Simulation summary

HSE06 predicts that ordered PbS₀.₇₅Se₀.₁₂₅Te₀.₁₂₅ [P2/m, No. 10] has a calculated largest energy gap near the Fermi level of 0.759 eV and a calculated highest occupied to lowest unoccupied eigenvalue gap of 0.759 eV.
HSE06 gives Ni substituting for Cu in Sr2CuO2At [R-3m] (1 in 4) (remark: doubtful) a calculated largest energy gap near the Fermi level of 2.423 eV.
revTPSS gives antimony at the silicon position (SbSi) in SrCaSiO₄ [P2₁/m, No. 11] (substitution level 1/4) a calculated largest energy gap near the Fermi level of 2.265 eV and a calculated highest occupied to lowest unoccupied eigenvalue gap of 0.767 eV.
HLE17 predicts that Sr4PbS5 [I4/mmm] has a calculated largest energy gap near the Fermi level of 2.193 eV and a calculated highest occupied to lowest unoccupied eigenvalue gap of 2.193 eV.
HSE06 gives P substituting for O in Ba2SnTiO6 [Fm-3m] (4.17% P) a calculated largest energy gap near the Fermi level of 1.259 eV, a calculated highest occupied to lowest unoccupied eigenvalue gap of 1.025 eV, a net spin magnetic moment per cell of 1 Bohr magnetons and a largest on-site spin moment of 0.354 Bohr magnetons.
HSE06 gives Cs2KIrO6 [Fm-3m] a calculated largest energy gap near the Fermi level of 1.637 eV and a calculated highest occupied to lowest unoccupied eigenvalue gap of 1.637 eV.
AM05 gives beta-ZnMoO₄ a calculated largest energy gap near the Fermi level of 2.130 eV and a calculated highest occupied to lowest unoccupied eigenvalue gap of 2.130 eV. In experiments on it, the band gap is 3.22 eV (wolframite).
DD-PBE0 gives AgInSiSe₄ [I-4, No. 82] a calculated largest energy gap near the Fermi level of 2.198 eV and a calculated highest occupied to lowest unoccupied eigenvalue gap of 2.198 eV.
r²SCAN+rVV10 gives Ti5Pt3Ni2Ge5 [C2] a calculated largest energy gap near the Fermi level of 0.767 eV and a calculated highest occupied to lowest unoccupied eigenvalue gap of 0.767 eV.
HISS predicts that Hg substituting for Cd (site 5 of 5) in Cd5Zn2S7 [P1] (1 in 10) has a calculated largest energy gap near the Fermi level of 2.637 eV and a calculated highest occupied to lowest unoccupied eigenvalue gap of 2.637 eV.
r²SCAN predicts that a neutral mercury vacancy defect (VHg) in HgMoO₄ [C2/c, No. 15] (periodic cell with 24 atoms) (remark: doubtful: the moment doesn't fit the electron count, so bands are partly filled on this k-mesh) has a calculated largest energy gap near the Fermi level of 1.237 eV and a calculated highest occupied to lowest unoccupied eigenvalue gap of 0.000 eV.
DSH predicts that Ba₂WO₅ [Pnma, No. 62] has a calculated largest energy gap near the Fermi level of 5.503 eV and a calculated highest occupied to lowest unoccupied eigenvalue gap of 5.503 eV. Experiment gives it a band gap of 3.9 eV (powder, UV-vis diffuse reflectance).
HSE06 predicts that As substituting for N in GaAl3N4 [I-42m] (1 in 20) (remark: doubtful: the cell isn't fully relaxed) has a calculated largest energy gap near the Fermi level of 3.276 eV and a calculated highest occupied to lowest unoccupied eigenvalue gap of 3.276 eV. In the lab, Al0.75Ga0.25N (alloy, wurtzite, P63mc) shows a band gap of 5.25 eV (film, 300 K, deep-UV photoluminescence).
r²SCAN gives V substituting for Ta (site 2 of 2) in Ta3N5 [Cmcm] (1 in 18) a calculated largest energy gap near the Fermi level of 1.372 eV and a calculated highest occupied to lowest unoccupied eigenvalue gap of 1.372 eV.
PBEsol predicts that a neutral oxygen vacancy defect (VO) in YTaN₂O [Pmc2₁, No. 26] (periodic cell with 40 atoms) has a calculated largest energy gap near the Fermi level of 1.371 eV and a calculated highest occupied to lowest unoccupied eigenvalue gap of 0.596 eV. When undoped YTaN2O (alloy, Pnma) is measured, the band gap is 2.1 eV (diffuse reflectance).
HSE06 gives lithium at the zinc position (LiZn) (site 1 of 3) in CaZn₇O₈ [P3m1, No. 156] (7.14% Li doping) a calculated largest energy gap near the Fermi level of 2.956 eV and a calculated highest occupied to lowest unoccupied eigenvalue gap of 0.000 eV.
r²SCAN+D3(BJ) predicts that aluminum at the vanadium position (Al_V) in HfVO₄ [C2/m, No. 12] (substitution level 1/6) (remark: doubtful) has a calculated largest energy gap near the Fermi level of 1.459 eV.
HSE06 predicts that cobalt at the vanadium position (Co_V) in trirutile Ta₂VO₆ (substitution level 1/4) (remark: not the ground state) has a calculated largest energy gap near the Fermi level of 1.340 eV, a calculated highest occupied to lowest unoccupied eigenvalue gap of 1.340 eV, a net spin magnetic moment per cell of 12 Bohr magnetons and a largest on-site spin moment of 2.710 Bohr magnetons.
PBEsol predicts that a neutral indium vacancy defect (VIn) (site 3 of 3) in ordered Sc₀.₆₂₅In₀.₃₇₅N [Pmmm, No. 47] (periodic cell with 32 atoms) (remark: doubtful: the moment doesn't fit the electron count, so bands are partly filled on this k-mesh) has a calculated largest energy gap near the Fermi level of 0.575 eV and a calculated highest occupied to lowest unoccupied eigenvalue gap of 0.000 eV.
HSE06 predicts that In substituting for Be in wurtzite BeO [P63mc] (1 in 18) has a calculated largest energy gap near the Fermi level of 4.905 eV, a calculated highest occupied to lowest unoccupied eigenvalue gap of 0.725 eV, a net spin magnetic moment per cell of 1 Bohr magnetons and a largest on-site spin moment of 0.337 Bohr magnetons. Measurements on undoped BeO (wurtzite, P63mc) find a band gap of 10.6 eV.
LDA gives Pt₃SnSeS₇ [Cm, No. 8] a calculated largest energy gap near the Fermi level of 0.615 eV and a calculated highest occupied to lowest unoccupied eigenvalue gap of 0.615 eV.
HSE06 predicts that neutral interstitial hydrogen (Hᵢ) in GaAl₆As₆Sb [Cm, No. 8] (periodic cell with 42 atoms) has a calculated largest energy gap near the Fermi level of 1.706 eV and a calculated highest occupied to lowest unoccupied eigenvalue gap of 0.000 eV.
HSE06 gives Na substituting for Ca in CaRhF6 [R-3] (1 in 4) a calculated largest energy gap near the Fermi level of 1.909 eV, a calculated highest occupied to lowest unoccupied eigenvalue gap of 0.000 eV, a net spin magnetic moment per cell of 5 Bohr magnetons and a largest on-site spin moment of 0.962 Bohr magnetons.
HSE06 predicts that In substituting for Si in SiGe [Pmma] (1 in 16) has a calculated largest energy gap near the Fermi level of 0.715 eV and a calculated highest occupied to lowest unoccupied eigenvalue gap of 0.000 eV. As measured, Si0.5Ge0.5 (alloy, amorphous) has an optical gap of 1.45 eV (film, hydrogenated a-Si,Ge:H, about 50 at.% Ge, glow discharge, Tauc plot).